crystal; symmetry; system; experimental value; functional; remark; ionization potential [eV]
Ga3P2As; I-4m2, #119; (100) surface plane, t_film = 7.8 Å; -; MS2; -; 5.39
Zn2STe; P3m1, #156; (11-20) surface plane, t_film = 6.1 Å; -; vdW-DF2; -; 5.70
SnO2; P3_221, #154; (0001) surface plane, t_film = 6.4 Å; SnO2 (rutile, P42/mnm): ionisation energy = 8.5 eV; optB88-vdW; doubtful: this method may have relaxed the cell to another structure than the given one; 7.02
α-quartz BeF2; -; (0001) surface plane, t_film = 5.3 Å; -; r2SCAN meta-GGA; -; 10.07
Pb2OFCl; Cmme; (110) surface, 8.0 Å film; -; DFT (PBE); -; 5.52
PbSnSSe; R3m, #160; (11-20) surface plane, t_film = 6.4 Å; -; HSE06 hybrid DFT; -; 4.65
GaCl2; Pnna, #52; (001) surface plane, t_film = 14.2 Å; -; HSE06@PBE; -; 7.67
Ga2Al2P3As; Cm, #8; (010) surface plane, t_film = 9.8 Å; -; DFT (PBE); -; 5.51
Cu2WP2Cl2; -; neutral V_P defect in a sheet, supercell of 28 atoms; -; DFT (PBE); doubtful; 4.13
SnPtS4; P2/m; sheet, 3 layers; -; HSE06@PBE; -; 6.53
ilmenite-type MgSnO3; R-3, #148; (11-20) surface plane, t_film = 10.6 Å; -; DFT (PBE); -; 6.80
Ca3BN3; P4/mmm, #123; (110) surface plane, t_film = 7.6 Å; -; DFT (PBE); -; 2.93
GaAlO3; R-3, #148; (11-20) surface plane, t_film = 7.4 Å; -; PBE0@PBE; -; 8.79
AlN; F-43m; (110) surface, 4.7 Å film; AlN (P63mc): ionisation energy = 9.5 eV (air-exposed epitaxial film, unchanged after sputter and anneal, synchrotron ARUPS); DFT (PBE); -; 5.17
AlTaO4; P2/c; (001) surface, 9.9 Å film; -; DFT (PBE); -; 6.75
ScInN2; Pmmn, #59; (010) surface plane, t_film = 9.1 Å; -; rev-vdW-DF2; -; 4.38
hexagonal diamond Si; -; (11-20) surface plane, 7.7 Å layer with hydrogen surface passivation; -; PW91; -; 5.00
BaMgC2O6; R-3m; (11-20) surface, 10.1 Å film; -; DFT-LDA; -; 6.82
Ga6Se3TeS2; -; freestanding sheet; -; PW91; doubtful; 5.75
InOCl; Pmmn; sheet, 2 layers; -; PBE+D3; -; 7.73
GeSSe; P3m1, #156; freestanding sheet, thickness of 3 layers; -; r2SCAN+D3(BJ); doubtful; 5.55
Rb5H4Cl; I4/mmm, #139; (001) surface plane, t_film = 6.2 Å; -; DFT (PBE); -; 3.62
HfNF; Pmn2_1, #31; (100) surface plane, t_film = 6.6 Å; -; DFT (PBE); -; 4.87
WZ AlAs; -; (10-10) surface plane, t_film = 10.5 Å; AlAs (F-43m): ionisation energy = 6 eV; DFT (PBE); -; 5.34
In3GaTe2Se2; Cm; sheet, 2 layers; -; DFT-LDA; doubtful; 5.46
Sc2AlN3; I4/mmm, #139; (110) surface plane, t_film = 6.6 Å; -; rev-vdW-DF2; -; 3.89
MgCdTe2; P3m1, #156; (11-20) surface plane, t_film = 4.6 Å; -; WC; -; 5.75
alpha-GeS; -; freestanding sheet, thickness of 2 layers; GeS (orthorhombic (GeS-type, Pnma)): ionisation energy = 5.7 eV (photoemission); rev-vdW-DF2; -; 5.11
Ga3Al2As2Sb3; Cm, #8; (010) surface plane, t_film = 4.2 Å; -; DFT (PBEsol); -; 5.12
wurtzite CdSe; P6_3mc, #186; (10-10) surface plane, t_film = 15.2 Å; CdSe (P63mc): ionisation energy = 6.6 eV (photoemission threshold); HSE06@PBE; -; 6.25
WMoS3Se; Cm, #8; freestanding sheet, layer count 1; -; DFT (PBEsol); doubtful; 5.89
Al2O3; R3m, #160; (11-20) surface plane, t_film = 6.0 Å; -; HSE06@PBE; -; 8.05